PBEsol run on PrScO3 (Pnma) finished: high-frequency dielectric constant ε_∞ = 5.00
revPBE+D3 run on cubic CdF2 finished: high-frequency dielectric constant ε_∞ = 2.81; vs experimental value: electronic permittivity 2.4 (fluorite)
HSE06 run on β-CdP2 finished: high-frequency dielectric constant ε_∞ = 8.15; vs experimental value: CdP2 (tetragonal): electronic permittivity 7.7 (single crystal, along c, 300 K, infrared reflectivity oscillator fit)
HSE06 run on antifluorite Mg2Ge (Fm-3m) finished: high-frequency dielectric constant ε_∞ = 13.5; vs experimental value: electronic permittivity 13.9
HSE06 run on fergusonite LaNbO4 (C2/c) finished: high-frequency dielectric constant ε_∞ = 4.03
r²SCAN0 run on 6H-Ba3ZnSb2O9 finished: high-frequency dielectric constant ε_∞ = 3.58
PBEsol run on perovskite RbMnF3 (Pm-3m), on the r2SCAN+U structure (remark: on the structure from r²SCAN+U) finished: high-frequency dielectric constant ε_∞ = 2.76; vs experimental value: electronic permittivity 2.09 (single crystal, infrared reflectivity at room temperature)
r2SCAN run on rock-salt CdO, on the r2SCAN+D4 structure finished: high-frequency dielectric constant ε_∞ = 5.79; vs experimental value: electronic permittivity 5.4
LDA run on PrAlO3 (R-3c) finished: high-frequency dielectric constant ε_∞ = 4.65
HSEsol run on galena (PbS) (Fm-3m) finished: high-frequency dielectric constant ε_∞ = 14.6; vs experimental value: electronic permittivity 17 (298 K)
r²SCAN with independent particles and r²SCAN's gap run on pyrite FeS2 (Pa-3), on the r2SCAN structure finished: high-frequency dielectric constant ε_∞ = 15.2; vs experimental value: electronic permittivity 21.32 (infrared reflectivity oscillator fit)
HSE06 run on wurtzite GaN, on the r2SCAN structure (remark: on the structure from r²SCAN) finished: high-frequency dielectric constant ε_∞ = 5.13; vs experimental value: electronic permittivity 5.35 (hexagonal, 298 K)
RPBE run on rock-salt LiBr (Fm-3m) finished: high-frequency dielectric constant ε_∞ = 3.25; vs experimental value: electronic permittivity 3.17
HSE06 run on K2Mo3O10 (C2/c) finished: high-frequency dielectric constant ε_∞ = 2.86
RPBE run on Al2Mo3O12 (P21/c) finished: high-frequency dielectric constant ε_∞ = 3.07
B3LYP run on Bi2O2Se (I4/mmm) finished: high-frequency dielectric constant ε_∞ = 10.3; vs experimental value: electronic permittivity 13.3 (single crystal, in the basal plane, infrared reflectivity fit)
HSE06 run on monoclinic Bi3FeMo2O12, on the r2SCAN+D3 structure (remark: on the structure from r²SCAN+D3) finished: high-frequency dielectric constant ε_∞ = 5.18
r²SCAN0 run on BiTeI (P3m1) finished: high-frequency dielectric constant ε_∞ = 8.81; vs experimental value: electronic permittivity 19 (in the basal plane)
PBE0 run on 2H-MoSe2 finished: high-frequency dielectric constant ε_∞ = 10.5; vs experimental value: electronic permittivity 17.1 (2H, in the basal plane, infrared reflectivity)
HSE06 run on NiO (Fm-3m), on the r2SCAN+D3 structure (remark: on the structure from r²SCAN+D3) finished: high-frequency dielectric constant ε_∞ = 5.12; vs experimental value: electronic permittivity 5.7 (experimental column of Table I)
PBE0 run on scheelite-type BaMoO4 (I41/a) finished: high-frequency dielectric constant ε_∞ = 3.21
LDA run on chalcocyanite (CuSO4) finished: high-frequency dielectric constant ε_∞ = 11.8
PBEsol run on B1 RbCl finished: high-frequency dielectric constant ε_∞ = 2.39; vs experimental value: electronic permittivity 2.19 (rock-salt, square of optical refractive index)
PBE0 run on La2MgTiO6 (P21/c) finished: high-frequency dielectric constant ε_∞ = 4.45
revPBE+D3 run on RbTiO(AsO4) (Pna21) finished: high-frequency dielectric constant ε_∞ = 3.84
HSE06 run on olivine LiFePO4 finished: high-frequency dielectric constant ε_∞ = 2.90
RPBE run on rock-salt SrSe (Fm-3m) finished: high-frequency dielectric constant ε_∞ = 4.98; vs experimental value: electronic permittivity 4.24
r2SCAN run on Bi2ZnB2O7 (Pba2) finished: high-frequency dielectric constant ε_∞ = 4.28
r²SCAN+D3 run on ordered Ba0.9Sr0.1TiO3 (P4) finished: high-frequency dielectric constant ε_∞ = 5.55
r²SCAN+rVV10 with independent particles and G0W0's gap run on tellurantimony (Sb2Te3), on the r2SCAN+rVV10 structure finished: high-frequency dielectric constant ε_∞ = 38.1; vs experimental value: electronic permittivity 51 (in the basal plane, 300 K, infrared reflectance)
r2SCAN run on zinc-blende ZnS finished: high-frequency dielectric constant ε_∞ = 5.43; vs experimental value: electronic permittivity 5.07 (zincblende)
r²SCANh run on scheelite-type SrMoO4 finished: high-frequency dielectric constant ε_∞ = 3.35